| formula | symmetry | functional | volume [Å³/atom] | expt. |
|---|---|---|---|---|
| rhombohedral CaLa2Ir | R-3m, no. 166 | PET-OMAD-S (machine-learned potential) | 36 | - |
| monoclinic TaPd3 | P2_1/m, no. 11 | PET-MAD-S 1.6 (machine-learned potential) | 15 | TaPd3 (I4/mmm): volume 15.01 Å³/atom (diffraction) |